DFT (PBE) run on Mo4Cu4NaK3N8 (space group I-4m2, #119), under 3 GPa pressure finished: volume = 16 Å³/atom
PET-OMat-S (machine-learned potential) run on Al2NiCo (space group P2/m, #10) finished: bulk modulus = 164 GPa
DFT (PBEsol) run on SnInAu (space group F-43m, #216) finished: density = 9.943 g/cm³, mean distance to the nearest neighbour = 2.858 Å, lattice constant a = 6.601 Å, mean distance from the Au site to its 8 nearest neighbours = 2.858 Å
r2SCAN meta-GGA run on Ta2SrBa3O9 (space group P-3m1, #164), ε_biax = -1.6% in the (11-20) plane finished: mean electron effective mass = 0.71 m_e
PET-OMat-S (machine-learned potential) run on α-manganese(II) telluride, [0001] axis strained uniaxially by -4.5% (remark: doubtful: it relaxed to a cell whose proportions differ from the given one's by over 8%) finished: volume = 23 Å³/atom; vs expt.: unstrained MnTe (P63/mmc): volume = 25.70 Å³/atom (300 K, diffraction)
DFT (PBEsol) run on MoTiHfS6, free-standing 2D crystal finished: work function = 5.7 eV
SevenNet-0 (machine-learned potential) run on Ru2SrBaO6 (space group Imm2, #44) finished: volume = 13 Å³/atom
MACE-MPA-0 (machine-learned potential) run on Al3CuNiCo (space group Pm, #6), ε_biax = -1.5% in the (010) plane finished: energy relative to the unstrained cell = 3.006 meV/atom, mean in-plane stress, positive in tension = -2.568 GPa
DFT (PBE) run on Ga3MnMg2 (space group Cmcm, #63) finished: net magnetic moment = 0.0 μB/atom
GFN1-xTB (tight binding) run on B6N5Sb (space group Cm, #8) (remark: doubtful: it relaxed to a cell whose proportions differ from the given one's by over 8%; without LO-TO splitting) finished: highest zone-center phonon frequency = 1292 cm-1
DFT (PBEsol) run on NbTaCN (space group R3m, #160), ε_biax = +2% in the (0001) plane finished: density of states within about 0.2 eV of the Fermi level = 0.303 states/eV per atom, mean Fermi velocity = 7.483 10⁵ m/s, energy relative to the unstrained cell = 15.42 meV/atom, mean in-plane stress, positive in tension = 11.14 GPa
DFT (PBE) run on Cd2BaP2 (space group P-3m1, #164), ε_biax = -2.4% in the (0001) plane, all other strains zero finished: lowest optical phonon at the zone centre (negative if imaginary) = 69.77 cm⁻¹
RPBE run on Al4SbP3 (space group P-43m, #215) finished: computed smallest direct gap = 0.608 eV
GW (G0W0@PBE) run on chromium disilicide (CrSi2) (space group P6422, #181), [0001] axis strained uniaxially by +2.4% finished: computed smallest direct gap = 0.772 eV; vs expt.: unstrained CrSi2 (P6222): smallest direct gap = 0.67 eV (optical absorption)
SevenNet-0 (machine-learned potential) run on NbTaN (space group P4/nmm, #129) finished: elastic constant C44 = 46.68 GPa
r²SCAN+rVV10 run on Sn2CGe (space group P-6m2, #187) finished: density of states within about 0.2 eV of the Fermi level = 0.588 states/eV per atom